Simulation summary

trigonal Mg2CdZnO4 (#156), ordered P3m1 structure with 20% unlike-atom pairs; SevenNet-0 (machine-learned potential); volume per atom 13 A^3/atom
orthorhombic Ru7Ni3 (#38), -0.8% biaxial strain parallel to (100); r2SCAN meta-GGA; volume per atom 13 A^3/atom
trigonal Ta2Te (#164); DFT-LDA; volume per atom 19 A^3/atom
tetragonal PbCdSTe (#123), under 1 GPa; DFT (PBE); average DOS within approximately ±0.2 eV of the Fermi level 0.146 states/eV per atom
monoclinic W5Ge4Si6 (#8), -1% biaxial strain parallel to (001); MACE-MPA-0 (machine-learned potential); volume per atom 14 A^3/atom
cubic TiN (#225), using the ZrN cell parameters; DFT (PBEsol); second-order elastic constant C44 127.8 GPa; Voigt-Reuss-Hill Poisson ratio ν_VRH 0.129; polycrystalline P-wave velocity 6.837 km s⁻¹; aggregate shear-wave velocity VS 4.463 km s⁻¹; elastic-constant Debye temperature TD 639.5 K; vs expt.: unstrained TiN (B1, Fm-3m): Debye temperature = 636 K (calorimetric, computed per mole of metal atoms only, low-temperature specific heat); unstrained TiN (cubic, Fm-3m): Poisson's ratio = 0.19
hexagonal InS (#187), using the InSe cell parameters; r2SCAN+rVV10; lowest ω_opt(Γ) (< 0 if imaginary) 13.28 cm^-1
hcp Cu, -1% biaxial strain parallel to (0001); PET-OMAD-S (machine-learned potential); E(ε) − E(0) 2.188 meV/atom; average in-plane stress (tensile positive) -3.127 GPa
CoIr (P63/mmc); DFT (PBEsol) (remark: not the ground state); average DOS within approximately ±0.2 eV of the Fermi level 1.392 states/eV per atom; Fermi-surface average of vF 3.052 10⁵ m/s; spin polarization around the Fermi energy -16.59 %; maximum local spin moment 1.741 Bohr magnetons
tetragonal GeSiC2 (#115), (001) plane strained biaxially by -2.25%, remaining dimensions unchanged; DFT (PBE) (remark: without LO-TO splitting); top zone-centre optical mode 810 cm^-1
rhombohedral LuFe2O4 (#166), spin-restricted; DFT (PBEsol); a-axis lattice constant 3.253 angstrom; cell parameter along the c axis 24.93 angstrom; mass per unit volume 7.645 g/cm³; mean nearest-neighbour distance 1.947 angstrom; vs expt.: LuFe2O4 (R-3m): a = 3.441, c = 25.28 Å (diffraction)
monoclinic InGaSeTe (#8); DFT-LDA (remark: doubtful: the gap is so narrow that the bands may be crossed or inverted); calculated band-gap energy 0.1 eV
B1 CaO, +3% biaxial strain parallel to (001); r2SCAN+D3(BJ)-ATM; static dielectric constant ε0 17; vs expt.: unstrained CaO (Fm-3m): static permittivity = 11.1 (infrared dielectric response)
monoclinic Ti3Cr2N5 (#12), (010) plane strained biaxially by +1.6%, remaining dimensions unchanged; DFT (PBE); total magnetic moment per atom 0.4 μB per atom
Lu2SSe2 (P-6m2); MACE-MPA-0 (machine-learned potential) (remark: without LO-TO splitting); top zone-centre optical mode 353 cm^-1
rhombohedral PrMn3B4O12 (#155); PBE+U; a-axis lattice constant 9.730 angstrom; cell parameter along the c axis 7.856 angstrom
trigonal Tl2CrO2F (#164); PBE+U; a-axis lattice constant 3.238 angstrom; cell parameter along the c axis 20.47 angstrom
cubic SrAl2 (#227), using the BaAl2 cell parameters; r2SCAN meta-GGA (remark: doubtful); Voigt-Reuss-Hill Poisson ratio ν_VRH 0.144; aggregate shear-wave velocity VS 3.263 km s⁻¹
rhombohedral CrCdTe2 (#160); DFT (PBE); ΔEf -0.1 eV per atom
monoclinic RbLaMn4As4 (#12), applied [010]–[001] shear of +4.5%; MACE-MPA-0 (machine-learned potential); E(ε) − E(0) 5.158 meV/atom; τ 1.867 GPa
2H-BaMnO3 (#194), under 1.5 GPa; DFT (PBE) (remark: not the ground state); total magnetic moment per atom 0.6 μB per atom
ZrTiN2 (R-3m), +1% biaxial strain in the (0001) plane; PET-OMat-S (machine-learned potential); volume per atom 11 A^3/atom
orthorhombic TiNbGa2 (#47), -1.5% biaxial strain parallel to (001); DFT (PBEsol); average DOS within approximately ±0.2 eV of the Fermi level 0.484 states/eV per atom; Fermi-surface average of vF 4.845 10⁵ m/s; E(ε) − E(0) 6.657 meV/atom
γ-GaSe (R3m), +1% biaxial strain in the (0001) plane; optB88-vdW; E(ε) − E(0) 1.760 meV/atom; average in-plane stress (tensile positive) 1.031 GPa
Sb2Te3, free-standing 2D crystal; HSE06 hybrid DFT (remark: doubtful); calculated direct band gap 1.197 eV
In5P3Bi2 (I-4m2); DFT (PBEsol); mass per unit volume 6.025 g/cm³; mean nearest-neighbour distance 2.644 angstrom; a-axis lattice constant 4.377 angstrom; cell parameter along the c axis 31.22 angstrom; average Bi-site bond length (4 nearest neighbors) 2.841 angstrom
cristobalite-like BPO4; DFT (PBEsol); G_Hill 59.34 GPa; polycrystalline Young's modulus (Hill) 131.7 GPa; second-order elastic constant C11 144.6 GPa; second-order elastic constant C12 -38.73 GPa; second-order elastic constant C13 42.96 GPa
monoclinic Ni4GeSi (#12); DFT (PBEsol); mass per unit volume 7.380 g/cm³; mean nearest-neighbour distance 2.279 angstrom; a-axis lattice constant 6.762 angstrom; b lattice parameter 3.627 angstrom; cell parameter along the c axis 6.762 angstrom; conventional unit cell angle β 114.4 deg
NbTeSe, free-standing 2D crystal; r2SCAN meta-GGA; average DOS within approximately ±0.2 eV of the Fermi level 0.985 states/eV per atom
orthorhombic Tl2InI3 (#65), under 3 GPa; DFT (PBEsol); a-axis lattice constant 5.641 angstrom; b lattice parameter 16.93 angstrom; cell parameter along the c axis 3.988 angstrom; mass per unit volume 7.885 g/cm³; mean nearest-neighbour distance 3.450 angstrom; shortest I nearest-neighbour distance 3.445 angstrom
orthorhombic RhPt2 (#71); DFT (PBE); volume per atom 15 A^3/atom
Au3CuSn4 (C2/m); DFT (PBE); a-axis lattice constant 13.31 angstrom; b lattice parameter 4.385 angstrom; cell parameter along the c axis 7.549 angstrom; mass per unit volume 10.33 g/cm³; mean nearest-neighbour distance 2.763 angstrom; conventional unit cell angle β 124.5 deg